CsPb5ScO12 [C2/m]; HSE06; calculated band gap 1.95 eV
monoclinic Nb8Na23O32 [No. 8]; HSE06; calculated band gap 1.65 eV
orthorhombic PbSr2O4 [No. 55]; PBEsol; calculated band gap 1.50 eV; vs experiment: band gap 1.75 eV (orthorhombic Pbam, powder, 300 K, UV-Vis diffuse reflectance)
monoclinic Tc4Mo18Nb3S47 [No. 8]; HSE06; calculated band gap 0.91 eV
cubic VTaCs2N4 [No. 216]; HSE06; calculated band gap 2.02 eV
Ba2DySbO6 [Fm-3m]; HSE06 (remark: 4f levels left out); calculated band gap 5.64 eV; vs experiment: band gap 4.52 eV (UV-Vis reflectance)
YNiO3 [Pnma]; HSE06; calculated band gap 0.88 eV
galena (PbS) [Fm-3m]; HSE06; calculated band gap 0.80 eV; vs experiment: band gap 0.41 eV (direct)